Computed values

| compound | space group | theory | V/N [A^3/atom] | measured |
|---|---|---|---|---|
| monoclinic Ca1 Se2 Te2 Y2 | P2/m, No. 10 | PET-OMat-S (machine-learned potential) | 32.1 | - |
| orthorhombic Hf2 K1 O6 Sc1 | Pmm2, No. 25 | SevenNet-0 (machine-learned potential) | 14.4 | - |
| wurtzite ZnSe | P63mc | PET-OMat-S+D3(BJ) (machine-learned potential) | 22.7 | volume 22.39 Å³/atom (diffraction) |
| hexagonal Hf1 N2 Ta1 | P-6m2, No. 187 | DFT (PBE) | 11.2 | - |
| orthorhombic Al1 Ga2 In2 N8 Y3 | C222, No. 21 | DFT (PBEsol) | 12.2 | - |
| orthorhombic Al4 As1 P3 | Amm2, No. 38 | GFN1-xTB (tight binding) | 21.4 | - |
| orthorhombic PtSi | Pnma | PET-OMat-S (machine-learned potential) | 15.3 | volume 14.79 Å³/atom (diffraction) |
| orthorhombic silver indium ditelluride | Fdd2, No. 43 | r2SCAN meta-GGA | 34.1 | AgInTe2 (I-42d): volume 33.02 Å³/atom (diffraction) |
| MnFeGaAs | P21 | SevenNet-0 (machine-learned potential) | 13.3 | - |
| cubic Ca1 H6 Os1 Sr1 | F-43m, No. 216 | MACE-MPA-0+D3(BJ) (machine-learned potential) | 11.2 | - |
| AlGaP2 | P-4m2 | GFN1-xTB (tight binding) | 21.9 | - |
| Ga3As2Sb | Imm2 | DFT (PBEsol) | 24.5 | - |
| tetragonal Al2 Ga1 In1 P4 | P-42m, No. 111 | CHGNet 0.3.0 (machine-learned potential) | 21.9 | - |
| SnGe | P63mc | PET-OMat-S (machine-learned potential) | 30.1 | - |
| tetragonal Al1 Ga1 In6 Se8 | P-42m, No. 111 | PW91 | 28.3 | - |
| rock-salt rubidium hydride | - | DFT (PBEsol) | 26.0 | volume 27.50 Å³/atom (diffraction) |